First-principles data

* ordered Cd0.5Zn0.5S0.5Se0.5 (space group R3m, No. 160), under biaxial strain of +1% in the (0001) plane: PBEsol+U theoretical lowest direct bandgap 0.728 eV [experimental value: Cd0.5Zn0.5S0.5Se0.5 (wurtzite, P63mc): band gap = 2.45 eV (film, 300 K, optical transmission)]
* 8H-SiC, starting from P63mc structure 1: PBE theoretical lowest direct bandgap 2.854 eV [experimental value: SiC (3C, F-43m): smallest direct gap = 6.0 eV (298 K)]